Computed values

| Crystal | Symmetry | System | Method | Remark | Theoretical band gap [eV] | experiment |
|---|---|---|---|---|---|---|
| In2SbTe | No. 141 | - | r²SCAN+rVV10 | - | 0.00 | - |
| Ca3Fe2O8Ti | No. 4 | - | r²SCAN+U | - | 2.56 | - |
| Ti4SiN3 | P63/mmc | - | HSE | - | 0.00 | - |
| Fe7Ga6 | No. 166 | - | r²SCAN | - | 0.00 | - |
| CuSe2Y | No. 14 | - | HSE | - | 1.79 | - |
| Ag2CaSe4Sn | No. 82 | - | HSE | - | 1.57 | - |
| GaLa3O6 | No. 36 | - | r²SCAN | - | 4.45 | - |
| Sm2C2Te | C2/m | - | HSE | 4f levels left out | 0.00 | - |
| AgCuZnSnTe4 | I-4 | no spin | r²SCAN | - | 0.42 | - |
| RhSi2Y2 | No. 12 | no spin | r²SCAN+rVV10 | - | 0.00 | - |
| AgCuZnSnSe4 | I-4 | - | HSE | - | 0.97 | AgCuZnSnSe4 (alloy, I-4): band gap = 1.12 eV (film) |
| ordered Cd0.25Zn0.75Te | No. 215 | - | DD-RSH-CAM with spin-orbit coupling | - | 2.20 | - |
| Bi8Se3S9 | P-1 | - | HSE06+D3 | - | 1.63 | - |
| Sn15MoTe16 | Im-3m | - | HSE | - | 0.00 | - |
| PdPt2Sc4 | No. 166 | - | r²SCAN | - | 0.00 | - |
| arsenopyrite-type RuSSb | - | - | HSE | - | 1.55 | - |